Calculated properties

| Compound | Space group | System | Theory | Result | experiment |
|---|---|---|---|---|---|
| V2MoB6 | #191 | - | DFT (PBE) | volume 8.2 Å³ per atom | - |
| BaAgSb | #187 | - | r2SCAN meta-GGA | formation energy -0.92 eV per atom | - |
| scheelite-type RbTcO4 | I41/a | - | QSGW | least direct gap by QSGW 7.77 eV | - |
| Na3B3OBr | #139 | - | r²SCAN+rVV10 | net magnetic moment 0.00 μB per atom | - |
| Cr3AlC | #221 | - | r2SCAN meta-GGA | volume 12.3 Å³ per atom | - |
| BaNbO2F3 | P4/nmm | - | r²SCAN+rVV10 | formation energy -3.57 eV per atom | - |
| B3O3N | #155 | - | r2SCAN meta-GGA | density 2.35 g/cm³; energy above competing phases 95 meV/atom; cohesive energy 6.67 eV/atom | - |
| CaAg | #194 | - | r2SCAN meta-GGA | volume 28.5 Å³ per atom | CaAg (Cmcm): volume 27.05 Å³/atom (diffraction) |
| NaSnAs | #186 | - | HSEsol | volume 26.7 Å³ per atom | - |
| Ca2ZnN2 | #139 | start: r²SCAN | GW (G0W0 from r²SCAN) | theoretical band gap 1.90 eV | band gap 1.6 eV (crystalline Ca2ZnN2, powder) |
| NaMo3Te3 | #176 | - | r2SCAN meta-GGA | volume 25.1 Å³ per atom | - |
| LiBSe2 | I-42d | - | HSE06 hybrid DFT | theoretical least direct gap 2.81 eV; density 4.15 g/cm³; energy above competing phases 11 meV/atom | - |